First-principles data

HSE06 hybrid DFT predicts that ZrMoNiSi3 in Amm2 (at the lattice parameters of ZrHfNiSi3) has a lowest optical phonon frequency at Γ (imaginary shown as negative) of 118.9 cm^-1.
GGA-PBEsol predicts that MgCd2SeSTe in Cm (ε_biax = +2% in the (001) plane) has a lowest optical phonon frequency at Γ (imaginary shown as negative) of 46.66 cm^-1.
HSE06+D3 predicts that NaInP2Se3S3 in P1 (at the lattice parameters of NaAlP2Se3S3) has a lowest optical phonon frequency at Γ (imaginary shown as negative) of 39.80 cm^-1.
GGA-PBEsol predicts that Hf2CrIn in P4/mmm (+2.4% strain along the [100] axis, no transverse cell relaxation) (remark: doubtful: differences from other cells or methods may come from unequal k-meshes, smearings or other settings) has a lowest optical phonon frequency at Γ (imaginary shown as negative) of 80.96 cm^-1.
GGA-PBEsol predicts that ScRhPt2 in P4/mmm (+2% strain along the [100] axis, no transverse cell relaxation) has a lowest optical phonon frequency at Γ (imaginary shown as negative) of 117.4 cm^-1.
GGA-PBEsol gives TaW2Mo in Immm (at 4 GPa) a lowest optical phonon frequency at Γ (imaginary shown as negative) of 155.0 cm^-1.
GGA-PBEsol gives Cs2Na3AgF6 in C2 a lowest optical phonon frequency at Γ (imaginary shown as negative) of 46.89 cm^-1, an average electronic part of the relative permittivity of 2.387 and a directionally averaged long-wavelength refractive index of 1.545.
r²SCAN+rVV10 predicts that WVSe2Te2 in P3m1 has a lowest optical phonon frequency at Γ (imaginary shown as negative) of 22.01 cm^-1.
HSE06 hybrid DFT gives RuGa2 in Fddd a lowest optical phonon frequency at Γ (imaginary shown as negative) of 76.21 cm^-1.
PET-OMat-S (machine-learned potential) predicts that ilmenite nickel titanium trioxide (+4.5% strain along the [1-100] axis, no transverse cell relaxation) (remark: not the ground state) has a lowest optical phonon frequency at Γ (imaginary shown as negative) of 165.2 cm^-1.
GFN1-xTB (tight binding) predicts that hexagonal diamond elemental tin (ε_biax = -0.5% in the (0001) plane) has a lowest optical phonon frequency at Γ (imaginary shown as negative) of 23.53 cm^-1.
HSE06 hybrid DFT gives Nb4Ni in C2/m a lowest optical phonon frequency at Γ (imaginary shown as negative) of 99.35 cm^-1.
GGA-PBEsol gives Nb3CN2 in Ima2 a lowest optical phonon frequency at Γ (imaginary shown as negative) of 177.7 cm^-1, a λep of 0.317 and a conduction-electron mean free path at 300 K of 8.121 nm.
rVV10 gives Zr2PtS6 in P-3m1 a lowest optical phonon frequency at Γ (imaginary shown as negative) of 27.10 cm^-1.
PET-OMat-S (machine-learned potential) gives B2Al4N5P in P3m1 a lowest optical phonon frequency at Γ (imaginary shown as negative) of -50.21 cm^-1.
GGA-PBEsol predicts that Ti3WRu4 in Pmmm has a lowest optical phonon frequency at Γ (imaginary shown as negative) of -69.16 cm^-1.
r2SCAN meta-GGA predicts that monoclinic cobalt diarsenide has a lowest optical phonon frequency at Γ (imaginary shown as negative) of 106.1 cm^-1, a directionally averaged lattice thermal conductivity κL at 300 K of 26.97 W/m-K and an isotopically pure lattice thermal conductivity κ_pure at 300 K, averaged over x, y and z of 26.97 W/m-K. As measured, it has a thermal conductivity of 11.7 W/(m K) (polycrystal, 300 K, total thermal conductivity).
HSE06+D3 gives β-gallium monoselenide (ε_biax = -1% in the (10-10) plane) a lowest optical phonon frequency at Γ (imaginary shown as negative) of 11.91 cm^-1.
r2SCAN meta-GGA gives HfZr2N in C2 (+0.5% uniaxial strain along [100]) a lowest optical phonon frequency at Γ (imaginary shown as negative) of 91.03 cm^-1.
GGA-PBEsol gives Ag2ZnGa2 in P-3m1 a lowest optical phonon frequency at Γ (imaginary shown as negative) of 51.23 cm^-1.
r2SCAN meta-GGA predicts that Cu2CdPbS2Se2 in C2 (+2.4% [010]/[100] shear strain) has a lowest optical phonon frequency at Γ (imaginary shown as negative) of 54.12 cm^-1.
HSE06 hybrid DFT gives AuTaO3 in R-3c (at the lattice parameters of AgTaO3) (remark: doubtful: two programs disagree under PBEsol) a lowest optical phonon frequency at Γ (imaginary shown as negative) of -65.08 cm^-1.
r2SCAN meta-GGA gives Li6YLuAs4 in C2/m (ε_biax = +3% in the (100) plane, all other strains zero) a lowest optical phonon frequency at Γ (imaginary shown as negative) of 73.42 cm^-1.
r2SCAN meta-GGA predicts that ordered AlP0.5Sb0.5 in R3m ([0001] axis strained uniaxially by +0.75%) has a lowest optical phonon frequency at Γ (imaginary shown as negative) of 48.03 cm^-1.
vdW-DF2 gives RbCuS in P63/mmc a lowest optical phonon frequency at Γ (imaginary shown as negative) of 56.55 cm^-1.
MEAM (force field) gives CoCu5 in P4/mmm ([001] axis strained uniaxially by +0.75%) a lowest optical phonon frequency at Γ (imaginary shown as negative) of 80.32 cm^-1.
HSE06 hybrid DFT gives CdZnSeTe in P3m1 (ε_biax = -1.5% in the (0001) plane) a lowest optical phonon frequency at Γ (imaginary shown as negative) of 25.59 cm^-1.
SevenNet-0 (machine-learned potential) gives TiV2RuN2 in Imm2 a lowest optical phonon frequency at Γ (imaginary shown as negative) of 36.85 cm^-1.
GGA-PBEsol predicts that MgCd3Zn2O6 in P3m1 has a lowest optical phonon frequency at Γ (imaginary shown as negative) of 28.84 cm^-1, a directionally averaged lattice thermal conductivity κL at 300 K of 7.599 W/m-K, a lattice thermal conductivity perpendicular to the c axis at 300 K of 9.814 W/m-K and an isotopically pure lattice thermal conductivity κ_pure at 300 K, averaged over x, y and z of 7.914 W/m-K.
r2SCAN meta-GGA predicts that AuSnBi in F-43m has a lowest optical phonon frequency at Γ (imaginary shown as negative) of 75.39 cm^-1.
r2SCAN meta-GGA gives TiW in Fd-3m a lowest optical phonon frequency at Γ (imaginary shown as negative) of 146.0 cm^-1.
r²SCAN+D3(BJ) predicts that Ruddlesden-Popper Ba2ZrO4 in I4/mmm (at 9 GPa) has a lowest optical phonon frequency at Γ (imaginary shown as negative) of 101.5 cm^-1, an average electronic part of the relative permittivity of 4.228, a directionally averaged long-wavelength refractive index of 2.056 and a refractive index difference ne − no of 0.044.